First-principles data

crystal & space group & method & result & observed \\
\hline
lanthanum metaborate & No. 5 & DFT-r2SCAN & theoretical E_g^dir 5.26 eV & - \\
LaF3 & Pnma & DFT-PBE & theoretical E_g^dir 6.24 eV & LaF3 (P-3c1): band gap = 9.7 eV \\
NaTlW2O8 & No. 82 & DFT-HSE06 & theoretical E_g^dir 2.49 eV & - \\
potassium lanthanum tetrafluoride & No. 166 & DFT-r2SCAN & theoretical E_g^dir 7.10 eV & - \\
LuAuTe2 & No. 156 & DFT-HSE06 & theoretical E_g^dir 1.31 eV & - \\
Cs2Te5 & Cmcm & HSEsol & theoretical E_g^dir 0.92 eV; theoretical E_g^SOC 0.82 eV; D_calc 5.24 g cm⁻³; decomposition energy (negative if stable) -9 meV/atom & - \\
KAsS2 & No. 9 & DFT-HSE06 & theoretical E_g^dir 2.83 eV & - \\
Hg3AsS4Cl & No. 160 & DFT-HSE06 & theoretical E_g^dir 2.54 eV; theoretical E_g^SOC 2.54 eV & Hg3AsS4Cl (P63mc): band gap = 2.41 eV (optical absorption) \\
Cs2GaAlS4 & No. 5 & DFT-PBE & theoretical E_g^dir 3.10 eV & - \\
HgAu2GeTe4 & No. 23 & DFT-HSE06 & theoretical E_g^dir 0.06 eV & - \\
monocalcium ferrite & No. 36 & DFT-HSE06 & theoretical E_g^dir 4.45 eV; D_calc 3.81 g cm⁻³ & CaFe2O4 (Pnma): band gap = 1.9 eV (p-type), density = 4.68 g/cm³ \\
LiCO2Br & No. 87 & r²SCAN+rVV10 & theoretical E_g^dir 5.01 eV & - \\
InIr2PS3 & No. 46 & DFT-HSE06 & theoretical E_g^dir 1.67 eV & - \\
NaLi5O3 & No. 166 & DFT-HSE06 & theoretical E_g^dir 1.47 eV & - \\
germanium diphosphide & No. 55 & DFT-r2SCAN & theoretical E_g^dir 1.31 eV & - \\
NaBa4Sb3O12 & Im-3m & DFT-r2SCAN & theoretical E_g^dir 2.61 eV & - \\